Calculated properties

Al5P4Sb (space group I-4) / HSE / ΔEf -0.6 eV atom⁻¹
SrSnF6 (space group Fm-3m) / DFT-LDA / volume per atom 20 Å^3/atom
La2SbTe (space group R-3m, no. 166) / GGA-PBEsol / ρ(300 K) 21 micro-ohm cm
SnGe3 (space group Cmcm, no. 63) / r²SCAN / volume per atom 26 Å^3/atom
GaAl3Sb3As (space group Pmm2), +0.75% biaxial strain in the (100) plane / PBE0-1/3 / volume per atom 28 Å^3/atom
full-Heusler MnRh2Sb (space group Fm-3m) / r²SCAN / lowest q = 0 optical phonon frequency ν_opt (minus sign if imaginary) 141.3 1/cm
ZrVB4 (space group P6/mmm), 1 + 1 superlattice / GGA-PBEsol / c-axis resistivity due to electron-phonon scattering at room temperature 10.67 micro-ohm cm / λ 0.322 / electron mean free path λ (300 K) 12.31 nm
copper (Cu), +2% [001] uniaxial strain / r2SCAN+D3(BJ)-ATM / volume per atom 11 Å^3/atom; vs experiment: unstrained Cu (Fm-3m): volume 11.50 Å³/atom (diffraction)
InGa4N2As3 (space group R3m, no. 160), under 1.5 GPa pressure / HSE / calculated energy band gap 0.0 eV
WRe2S5Te (space group P3m1, no. 156) / r2SCAN+rVV10 / calculated energy band gap 0.0 eV
CaLuLiS3 (space group C2/m, no. 12) / GGA-PBEsol / reciprocal of the direction-averaged inverse hole effective mass 0.572 m_0 / Hill shear modulus 39.64 GPa / modulus of elasticity (Hill average) 98.48 GPa / Poisson's ratio (Voigt–Reuss–Hill average) 0.242 / polycrystalline longitudinal sound velocity 5.119 km s⁻¹
Cd2HgZn3S6 (space group P3m1, no. 156), -1% equibiaxial strain in (10-10) / DFT-LDA / calculated minimum direct band gap 0.609 eV
Sr4Y3Sc5O16 (space group Pm, no. 6) / r2SCAN+D3(BJ)-ATM / reciprocal of the direction-averaged inverse hole effective mass 2.186 m_0
WRuCoNi (space group Pmmm, no. 47), +3% biaxial strain parallel to (001), zero out-of-plane strain / PET-OMat-S (machine-learned potential) / lowest q = 0 optical phonon frequency ν_opt (minus sign if imaginary) 70.55 1/cm
lithium aluminum diselenide (LiAlSe2) (space group I-42d, no. 122) / HISS / calculated minimum direct band gap 4.299 eV; vs experiment: LiAlSe2 (Pna21): band gap 3.6 eV (powder, optical band gap)
ReIr5 (space group Cmmm, no. 65), +3% equibiaxial strain in (001) / GGA-PBEsol / average DOS within approximately ±0.2 eV of the Fermi level 0.808 states/eV per atom / elastic strain energy 49.76 meV atom⁻¹ / mean biaxial stress (tension positive) 17.89 GPa
SnSi3 (space group P3m1), -0.75% biaxial strain in the (0001) plane / HSE / calculated minimum direct band gap 0.790 eV
Cs3RbO4 (space group C2, no. 5) / HSE (remark: doubtful: it includes the strain energy of another functional's geometry) / enthalpy of mixing ΔH_mix from the Cmce end members CsO and RbO 4.209 meV atom⁻¹
Si3C2Ge (space group Cm, no. 8) / GGA-PBEsol / average DOS within approximately ±0.4 eV of the Fermi level 0.182 states/eV per atom / largest normal-mode wavenumber at the simulation cell's Brillouin-zone center 879.0 1/cm
Lu2Hf2O5Se2 (space group I4/mmm, no. 139), with the lattice vectors of La2Hf2O5Se2 / r2SCAN+D3(BJ) / lowest q = 0 optical phonon frequency ν_opt (minus sign if imaginary) 39.15 1/cm / one-third of the trace of the high-frequency dielectric tensor 5.219 / static refractive index n(0) averaged over directions 2.285 / birefringence Δn (ne − no) -0.081
HfTaAg (space group P4/nmm) / r²SCAN / ρ(300 K) 29 micro-ohm cm
CuInAl3GaO8 (space group R3m, no. 160) / BEEF-vdW (remark: doubtful: it includes the strain energy of another functional's geometry) / enthalpy of mixing ΔH_mix from the F-43m end members CuInAl4O8 and CuInGa4O8 3.178 meV atom⁻¹
Li2YAlSe2S2 (space group C2, no. 5) / HSE / ΔEf -1.5 eV atom⁻¹
Ta2Zr4C3 (space group P3m1, no. 156) / SevenNet-0 (machine-learned potential) (remark: without LO-TO splitting) / highest phonon wavenumber at q = 0 (without LO–TO splitting) 559 1/cm
Mg3TeS2 (space group Cmc21, no. 36) / AM05 / enthalpy of mixing ΔH_mix from the P63mc end members MgTe and MgS 15.79 meV atom⁻¹
Mg2ScSn (space group P4/mmm, no. 123) / PET-OMAD-S (machine-learned potential) / C44 46.19 GPa / Poisson's ratio (Voigt–Reuss–Hill average) 0.199 / polycrystalline longitudinal sound velocity 5.081 km s⁻¹ / transverse sound velocity vt of the polycrystalline aggregate 3.114 km s⁻¹ / θD from the mean sound velocity 370.3 K
PbSi6C (space group P-42m, no. 111) / GFN1-xTB (tight binding) (remark: without LO-TO splitting) / highest phonon wavenumber at q = 0 (without LO–TO splitting) 434 1/cm
zinc-blende BP (space group F-43m), +3% shear strain between [110] and [001] / mBEEF / elastic strain energy 6.622 meV atom⁻¹ / stress in shear 6.142 GPa
Fe8Al (space group I4/mmm) / r²SCAN / magnetic moment per atom 2.3 Bohr magnetons per atom
LaYPtCu (space group Amm2, no. 38) / r2SCAN+SOC / average DOS within approximately ±0.2 eV of the Fermi level 0.724 states/eV per atom / average vF 3.979 10⁵ m/s
MnZnP2O7 (space group C2) / r²SCAN / ΔEf -2.3 eV atom⁻¹
AgZrTa (space group Cmme, no. 67) / r²SCAN / average DOS within approximately ±0.2 eV of the Fermi level 0.880 states/eV per atom / Hill shear modulus 25.87 GPa / modulus of elasticity (Hill average) 72.41 GPa / direction-averaged ωp 4.420 eV / (ρλ)_avg over directions 11.41 10⁻¹⁶ Ω m² / Poisson's ratio (Voigt–Reuss–Hill average) 0.399